Computed values

HSEsol predicts that the (11-20) alpha-GeTe surface (10.4 Å thick) has a computed band gap of 0.8 eV. Measurements on bulk GeTe (R3m) find an optical gap of 0.5 eV. PBEsol predicts that the (11-20) ordered In0.5Ga0.5N surface in P3m1 (6.7 Å thick) has a VBM depth below vacuum of 5.5 eV. r2SCAN predicts that a 2D sheet of Hf3SnSe2S6 has a unit-cell edge length a of 7.424 Å, a unit-cell edge length b of 12.76 Å and a distance between the outermost atomic planes of 3.250 Å. revPBE predicts that Cd6TeSSe4 in Cm has a conduction-band effective mass of 0.08 m_e. PBEsol predicts that the (0001) hexagonal La2O3 surface (18.1 Å thick) has an EA of 1.6 eV. When La2O3 (P-3m1) is measured, the electron affinity is 1.9 eV. PBEsol predicts that the (100) surface of ZrSiS in P4/nmm (5.3 Å film) (remark: doubtful: it includes the strain energy of another functional's geometry) has an E_surf of 1.9 J m-2. PBEsol predicts that a neutral selenium vacancy defect (v(Se)) (next to 2 Bi and 1 Sc) in a sheet of ScBiSSeTe (simulation box of 20 atoms) (remark: doubtful) has a VBM depth below vacuum of 5.0 eV. PBEsol predicts that neutral interstitial tin (Sn(i)) in ordered Sn0.75Ge0.25 in P-4m2 (Ge-rich chemical potentials, 32 atoms per supercell, biaxial ε_∥ = -1.6% in (001)) has a formation energy E_f of 1.8 eV. PBE predicts that a nitrogen substitutional on oxygen (N(O)) (site 2 of 3) in Ta2O5 in Cmmm (20% N doping) (remark: doubtful: the moment doesn't fit the electron count, so bands are partly filled on this k-mesh) has a computed maximum gap around the Fermi energy of 0.736 eV and a computed HOMO-LUMO energy gap ΔE_HL of 0.000 eV. When Ta2O5 (phase not stated) is measured, the band gap is 4.0 eV (n-type). PBEsol gives a bromine substitutional on selenium (Br(Se)) in a sheet of TiSSe (8.33% Br doping) a density of states within about 0.4 eV of the Fermi energy of 0.288 states/eV per atom. HSE06@PBE predicts that a nitrogen substitutional on oxygen (N(O)) (6-fold site) in Na3BiO4 in Cmmm (-0.8% biaxial strain in the (001) plane (indexed on the ordered cell), 6.25% N doping) has a computed maximum gap around the Fermi energy of 2.018 eV, a computed HOMO-LUMO energy gap ΔE_HL of 2.018 eV, a total magnetization of the cell of 1 μ_B and a largest local spin magnetic moment μ_spin of 0.281 μ_B. Experiment gives undoped Na3BiO4 (monoclinic, P2/c) a band gap of 2.61 eV (powder). PBE predicts that the (10-10) 2H-Si0.5Ge0.5 surface (slab thickness 16.9 Å, H-passivated) has a VBM depth below vacuum of 4.3 eV. PBEsol gives the (001) SrSi2 surface in P4132 (4.9 Å thick) an E_vac − E_F of 3.4 eV. optB88-vdW predicts that the (001) MgGeO2 surface in Pnma (10.1 Å thick) has a computed E_g (direct) of 2.132 eV. PBE gives a neutral Sb vacancy in a sheet of InSbTe3 (20-atom cell, from the pure elements) (remark: doubtful: it includes the strain energy of another functional's geometry) a formation energy E_f of 2.0 eV. MACE-MPA-0 (machine-learned potential) gives a neutral Cd-on-S antisite in CdBe3SSe3 in R3m (32-atom cell, from the pure elements) a formation energy E_f of 3.8 eV.